First-principles data

- Sr2TiO3F2 (space group P4/nmm), (100) surface plane, 3.8 Å thick layer: HSE12s calculated energy gap 5.74 eV; vs measured: bulk Sr2TiO3F2 (P4/nmm): band gap 3.36 eV (powder, 295 K, diffuse reflectance)
- WRu5 (space group P-62m), (10-10) surface plane, 12.2 Å thick layer: HSE calculated energy gap 0.00 eV
- In2AlP3 (space group Cmc2_1), (110) surface plane, 8.0 Å thick layer: HSE12 calculated energy gap 2.84 eV
- Zr3Nb2N5 (space group C2/m), (100) surface plane, 18.4 Å thick layer: HSE calculated energy gap 0.00 eV
- Ra2MgF6 (space group I4/mmm), (100) surface, 8.2 Å film: SOGGA calculated energy gap 5.56 eV
- GaSbS2 (space group R-3m): HSE calculated energy gap 0.00 eV
- ordered Sn0.75Ge0.25Te (space group Amm2): HISS calculated energy gap 0.00 eV
- KHgSe (space group C2/m), (001) surface plane, 14.5 Å thick layer: HSE06@PBE calculated energy gap 1.39 eV
- Zn6Se5Te (space group P31m): HSE calculated energy gap 2.24 eV
- CoAsO4 (space group C2/m), isolated sheet, layer count 2: sX-LDA calculated energy gap 5.27 eV
- Ca2Pd6As3 (space group P-62m), (10-10) surface, 18.9 Å film: r²SCAN+SOC calculated energy gap 0.00 eV
- ZnRhF6 (space group R-3), (10-10) surface plane, 5.8 Å thick layer: HSE calculated energy gap 2.26 eV
- HfB2, slab model of the (10-11) surface, ~15 Å thick: HSE12s calculated energy gap 0.00 eV
- ordered Hf0.5Ti0.5N (space group C2/m): GGA-PBEsol calculated energy gap 0.00 eV
- Sn3P4 (space group R-3m): HISS calculated energy gap 0.00 eV
- LaCuZnGa2 (space group I-4m2), (100) surface plane, 4.3 Å thick layer: r²SCAN+SOC calculated energy gap 0.00 eV
- V2AlN (space group P6_3/mmc), (11-20) surface plane, 7.1 Å thick layer: GGA-PBEsol calculated energy gap 0.00 eV
- NiTaO4 (space group I4_1md), (110) surface plane, 9.3 Å thick layer: HSE calculated energy gap 2.06 eV
- NaNiO2 (space group Pmmn), (100) surface plane, 8.4 Å thick layer: HSE (remark: doubtful) calculated energy gap 1.25 eV
- Mg4AgCu (space group I422), (100) surface plane, 16.2 Å thick layer: r²SCAN+rVV10 calculated energy gap 0.00 eV
- Sc4Ru3Si, (110) film, about 9 Å thick (on the ordered crystal's own axes): r²SCAN calculated energy gap 0.00 eV
- In5Cl3I2 (space group C2/m), (100) surface, 19.0 Å film: WC calculated energy gap 1.70 eV
- Ga6Te5Se (space group Cm), isolated sheet, layer count 2: HSE06+D3 calculated energy gap 1.95 eV
- NpPd2Ge2 (space group I4/mmm): PBEsol+SOC calculated energy gap 0.00 eV